Simulation summary

When LiCa₂AgBr₆ in R3 (under uniaxial strain of +1.5% in the [1-100] direction) is calculated with PET-OMat-S (machine-learned potential) (remark: without LO-TO splitting), the highest optical phonon frequency at Γ is 214 1/cm. We ran PET-OMAD-S (machine-learned potential) on stannite Cu2CdSnS4 in I-42m (+1.2% uniaxial strain along [001]) (remark: without LO-TO splitting) and found that its highest optical phonon frequency at Γ is 333 1/cm. We ran GGA-PBEsol on ordered Sn₂.₅Ge₀.₅C₂ in I-4 (remark: without LO-TO splitting) and found that its highest optical phonon frequency at Γ is 595 1/cm. When Au₃ZnAl₂ in P4/mmm is calculated with MACE-MPA-0 (machine-learned potential) (remark: without LO-TO splitting), the highest optical phonon frequency at Γ is 255 1/cm. We ran GGA-PBEsol on CaZnAgSi₂ in I-4m2 (remark: without LO-TO splitting) and found that its highest optical phonon frequency at Γ is 459 1/cm. When AuP in Imma is calculated with GGA-PBEsol (remark: without LO-TO splitting), the highest optical phonon frequency at Γ is 505 1/cm. We ran r²SCAN on Ba3Hf2O7 in I4/mmm (+1.5% biaxial strain in the (100) plane) (remark: without LO-TO splitting) and found that its highest optical phonon frequency at Γ is 641 1/cm. When RuAu₃ in Pm-3m is calculated with LDA (remark: without LO-TO splitting), the highest optical phonon frequency at Γ is 180 1/cm. We ran GGA-PBEsol on ZrCuAuZn in F-43m (remark: without LO-TO splitting) and found that its highest optical phonon frequency at Γ is 190 1/cm. We ran r²SCAN on B4 MgSe (under uniaxial strain of +1.5% in the [1-100] direction) (remark: without LO-TO splitting) and found that its highest optical phonon frequency at Γ is 297 1/cm. When ScVO4 in Cmcm is calculated with GGA-PBEsol (remark: without LO-TO splitting), the highest optical phonon frequency at Γ is 936 1/cm. In experiments on ScVO4 (I41/a), the highest zone-centre phonon is 826.1 cm⁻¹ (powder, Raman). We ran r²SCAN on Cd₄SnSe₂Te₃ in R3m (remark: without LO-TO splitting) and found that its highest optical phonon frequency at Γ is 154 1/cm. When ordered HgSe₀.₂₅Te₀.₇₅ in R3m is calculated with GGA-PBEsol (remark: without LO-TO splitting), the highest optical phonon frequency at Γ is 159 1/cm. When W₂MoCr in Fm-3m is calculated with r²SCAN (remark: without LO-TO splitting), the highest optical phonon frequency at Γ is 280 1/cm. We ran HSE on Cr₄Ru in I4/m ((001) biaxial strain, ε∥ = +2%, ε⊥ = 0) (remark: without LO-TO splitting) and found that its highest optical phonon frequency at Γ is 319 1/cm. When GeSi7 in Cm is calculated with PET-OMat-S (machine-learned potential) (remark: without LO-TO splitting), the highest optical phonon frequency at Γ is 498 1/cm.